When tetragonal Cu₂LuLaO₂Se₂ [P4mm] (-2.4% uniaxial strain along [100]) is calculated with DFT (r2SCAN), the ΔE vs. the undeformed cell is 4.558 meV atom⁻¹ and the σ (uniaxial, tension positive) is -3.582 GPa.
When triclinic Pb₄S₃O₅ [P1] is calculated with DFT (LDA), the E_form is -0.60 eV per atom.
We ran DFT (LDA) on rhombohedral PtV₂C [R3m] and found that its density of states within about 0.2 eV of the Fermi energy is 0.724 states/eV per atom and its average Fermi velocity is 3.001 10⁵ m/s.
When tetragonal YMgNO [P4/mmm] is calculated with PET-OMAD-S (machine-learned potential) (remark: without LO-TO splitting), the highest Γ-point phonon frequency is 510 cm^-1.
We ran MACE-MPA-0 (machine-learned potential) on tetragonal HgNaSbTe₄ [I4̄] (remark: doubtful: it relaxed to a cell whose proportions differ from the given one's by over 8%) and found that its G_VRH is 3.50 GPa, its Young's modulus E in the Hill approximation is 9.41 GPa, its C11 is 14.00 GPa, its C12 is 5.23 GPa, its C13 is 10.69 GPa and its C33 is 15.43 GPa.
Measurements on GeSe (P63mc) find an optical gap of 0.5 eV (nanostructure, doped, 295 K, synchrotron FTIR absorbance). We ran hybrid DFT (HSE06) on gamma-GeSe [P63mc] and found that its calculated bandgap is 0.22 eV.
When tetragonal Ir₂Nb [I4₁/amd] is calculated with hybrid DFT (HSE06), the density of states within about 0.4 eV of the Fermi energy is 0.960 states/eV per atom.
When cubic IrMo₃ [Pm3̄n] (at 7.5 GPa) is calculated with HSEsol (remark: without LO-TO splitting), the highest Γ-point phonon frequency is 249 cm^-1.
When tetragonal Au₃V [I4/mmm] is calculated with hybrid DFT (HSE06) (remark: not the ground state; without LO-TO splitting), the highest Γ-point phonon frequency is 183 cm^-1.
We ran SevenNet-0 (machine-learned potential) on cubic SnAuAg [F4̄3m] and found that its lowest zone-centre optic mode frequency (negative when imaginary) is 83.21 cm^-1.
We ran DFT (PBEsol) on trigonal TiCu₂P₂ [P3̄m1] and found that its E_form is -0.57 eV per atom.
When HfTiGe2O8 [Cmmm] is calculated with DFT (r2SCAN) (remark: doubtful: two programs disagree under PBEsol), the Tr(κL)/3 at 300 K is 13.33 W/(m·K) and the mean κ_lat of the monoisotopic crystal at T = 300 K is 13.47 W/(m·K).